compound  space group  system  method  remark  result  observed
Ba3O4Sn  -  freestanding sheet, on the lattice of Sr3SnO4  DFT-PBE  -  nearest-neighbor distance averaged over all atoms 2.358 Å; thickness t measured between outermost atomic centres 3.117 Å; average nearest-neighbor distance at the 5-coordinate Ba site 2.602 Å  -
monoclinic NaO2V  C2/m  -  SevenNet-l3i5 (machine-learned potential)  -  volume per atom 11.1 A^3/atom  -
orthorhombic Cs2GeMn3P4  C222  -  DFT-PBE  -  formation enthalpy -0.37 eV/atom  -
trigonal C2SiTi  P3m1  +2.4% biaxial strain in the (0001) plane  DFT (LDA)  -  directional harmonic mean hole mass ⟨1/mh*⟩⁻¹ 0.366 m0; E_strain 11.72 meV per atom; ⟨σ∥⟩ (tension positive) 6.943 GPa  -
chalcopyrite AlCuSe2  -  +1.5% biaxial strain in the (001) plane  PET-OMAD-S (machine-learned potential)  -  volume per atom 21.5 A^3/atom  unstrained AlCuSe2 (I-42d): volume = 21.54 Å³/atom (diffraction)
tetragonal AsCr2  P4/nmm  -2% biaxial strain in the (001) plane  DFT (LDA)  -  net spin moment 0.00 μ_B/atom  -
orthorhombic I2SSb2Se  Pmn2_1  -  PBE+D3(BJ)  -  volume per atom 29.8 A^3/atom  -
rhombohedral AlGaP2  R3m  -  DFT-PBEsol  -  volume per atom 20.3 A^3/atom  -
tetragonal O6Pb2RuSn  P4/mmm  -  DFT-PBEsol  -  electronic density of states near the Fermi level (within about 0.2 eV) 0.378 states/eV per atom  -
tetragonal CaI2Li4Se2  P4/mmm  -  GW (G0W0 from PBE)  -  calculated bandgap energy 4.56 eV  -
hieratite (F6K2Si)  -  +1.6% uniaxial strain along [001], other dimensions held  BLYP  -  calculated bandgap energy 7.18 eV  unstrained F6K2Si (Fm-3m): optical gap = 9.6 eV (powder, 7.3 K, exciton peak in synchrotron VUV luminescence excitation spectrum)
chalcopyrite MgN2Si  I-42d  -1.6% uniaxial strain along [001]  DFT-HSE06  -  calculated bandgap energy 4.77 eV  unstrained MgN2Si (Pna21): band gap = 5.6 eV (X-ray emission and absorption)
GeI2  -  freestanding sheet  DFT-r2SCAN  -  EA 3.69 eV  -
orthorhombic NiPtSi2  Pmn2_1  +0.8% biaxial strain in the (100) plane  DFT-PBE  -  d_max from Ni to its first coordination shell 2.842 Å; ε⊥ (normal to the (100) plane) -0.973 %  -
monoclinic CGe11  Cm  -  DFT-r2SCAN  -  volume per atom 20.8 A^3/atom  -
tetragonal HgLi2SiTe4  I-42m  -  DFT-PBE  doubtful  directional harmonic mean hole mass ⟨1/mh*⟩⁻¹ 1.131 m0  -